Computed values

Within r2SCAN, Ba5Ta4O15 (P-3m1) is found to have an electronic permittivity of 4.39.
When ZrO2 (P42/nmc) is measured, the electronic permittivity is 4.9 (tetragonal, orientation average). tetragonal ZrO₂ (at the r2SCAN geometry) was studied in r2SCAN with independent particles and r2SCAN's gap, where its electronic permittivity equals 5.09.
Within RPBE, scheelite-type BaWO4 (I41/a) is found to have an electronic permittivity of 3.22.
Within LDA, Li3BO3 (P21/c) is found to have an electronic permittivity of 2.72.
Experiment gives ZnS (F-43m) an electronic permittivity of 5.1 (cubic, 298 K). Within r2SCAN0, zinc-blende ZnS (F-43m) is found to have an electronic permittivity of 4.89.
Within PBEsol, Ba₂ZnSi₂O₇ (C2/c, monoclinic) is found to have an electronic permittivity of 3.23.
MgNb2O6 (Pbcn) was studied in HSEsol, where its electronic permittivity equals 4.31.
Measurements on CuGaS2 (I-42d) find an electronic permittivity of 6.15 (298 K). Within r2SCAN, chalcopyrite CuGaS₂ is found to have an electronic permittivity of 7.43.
Within HSE06, BaLa₂ZnO₅ (I4/mcm, tetragonal) is found to have an electronic permittivity of 4.16.
In the lab, KN3 (I4/mcm) shows an electronic permittivity of 2.3. Within revPBE, tetragonal KN₃ is found to have an electronic permittivity of 2.32.
As measured, BPO4 (I-4) has an electronic permittivity of 2.7 (tetragonal I-4, single crystal, in the basal plane, 300 K, FTIR reflectivity). cristobalite-like BPO₄ (at the r2SCAN geometry) was studied in r2SCAN with independent particles and HSE06's gap, where its electronic permittivity equals 2.48.
LiBaF3 (Pm-3m) (on the r2SCAN structure) was studied in r2SCAN with independent particles and G0W0's gap, where its electronic permittivity equals 2.27.
Experimentally, CoTiO3 (R-3) has an electronic permittivity of 4.08 (ilmenite, single crystal, along c, 300 K, far-infrared reflectivity fit). Within PBE0, ilmenite-type CoTiO₃ is found to have an electronic permittivity of 5.08.
In experiments on GaS (P63/mmc), the electronic permittivity is 6.54 (beta, hexagonal layered, single crystal, in the basal plane, 300 K, refractive index dispersion from transmission and reflection). Within revPBE+D3, hexagonal GaS is found to have an electronic permittivity of 6.65.
As measured, AlP (F-43m) has an electronic permittivity of 7.54. Within PBE0, cubic AlP is found to have an electronic permittivity of 7.11.
In experiments on CeO2 (Fm-3m), the electronic permittivity is 5.31 (single crystal, transmissivity and reflectivity). fluorite CeO₂ (at the r2SCAN geometry) was studied in PBEsol (remark: on the structure from r²SCAN), where its electronic permittivity equals 7.86.
zincochromite (ZnCr₂O₄) was studied in HSE06, where its electronic permittivity equals 4.35.
MgGa₂S₄ (C2/c, monoclinic) was studied in PBE0, where its electronic permittivity equals 4.93.
Within r2SCAN, In₂Te₃ (Imm2, orthorhombic) (structure from r2SCAN with the rVV10 vdW correction) is found to have an electronic permittivity of 9.21.
Within PBE, thortveitite-type Mn2P2O7 (C2/m) is found to have an electronic permittivity of 3.44.
dolomite CaMg(CO3)2 (R-3) was studied in PBE0, where its electronic permittivity equals 2.57.
Nd2Ti2O7 (P21) was studied in r2SCAN, where its electronic permittivity equals 5.08.
Experimentally, RbCl (Fm-3m) has an electronic permittivity of 2.19. rocksalt RbCl was studied in PBE, where its electronic permittivity equals 2.28.
K₂Mo₂O₇ (P-1, triclinic) was studied in BLYP, where its electronic permittivity equals 3.06.
Within BLYP, CaTa₄O₁₁ (P6₃22, hexagonal) is found to have an electronic permittivity of 5.13.
Experiment gives ZnGa2O4 (Fd-3m) an electronic permittivity of 3.78 (single crystal, infrared ellipsometry). cubic spinel ZnGa₂O₄ was studied in revPBE+D3, where its electronic permittivity equals 4.20.
In the lab, Sb2S3 (Pnma) shows an electronic permittivity of 9.5 (along c, 320 K, infrared reflectance). stibnite Sb2S3 (Pnma) was studied in BLYP (remark: it relaxed far from the starting structure), where its electronic permittivity equals 7.49.
BaY₂ZnO₅ (Pnma, orthorhombic) was studied in r2SCAN, where its electronic permittivity equals 4.18.
As measured, CaWO4 (I41/a) has an electronic permittivity of 3.65 (scheelite, in the basal plane). Within revPBE, CaWO4 (I41/a) is found to have an electronic permittivity of 3.60.
CaC2-type BaO₂ was studied in r2SCAN+D3, where its electronic permittivity equals 3.37.
In experiments on HgIn2Te4 (I-42m), the electronic permittivity is 8.53 (defect stannite, single crystal, along c, 300 K, infrared reflectivity). HgIn2Te4 (I-42m) was studied in LDA, where its electronic permittivity equals 13.2.
CdCl2-type CoCl₂ (R-3m, rhombohedral) was studied in PBE, where its electronic permittivity equals 5.46.